Calculated properties

Compound & Space group & measured & Theory & V/N [Å3/atom] \\
\hline
Al3Nb6O11 & P-3m1 & - & r2SCAN & 11 \\
Na6 Se7 Sn2 & C2/c, monoclinic & volume 28.09 Å³/atom (diffraction) & r2SCAN+rVV10 & 27 \\
Cu1 Fe1 O2 & I-42d, tetragonal & Cu1 Fe1 O2 (R-3m): volume 11.41 Å³/atom (diffraction) & r2SCAN & 12 \\
Co7O12 & R-3 & - & r2SCAN+rVV10 & 8 \\
Br2 C1 Co1 O2 & I-42d, tetragonal & - & r2SCAN+rVV10 & 22 \\
CeIr3B2 & P6/mmm & volume 13.48 Å³/atom (diffraction) & PBE & 14 \\
Ca1 Cr1 Cs1 F6 & Imma, orthorhombic & - & r2SCAN+U & 17 \\
Co4 O8 Si1 Zn1 & Imm2, orthorhombic & - & r2SCAN+U & 10 \\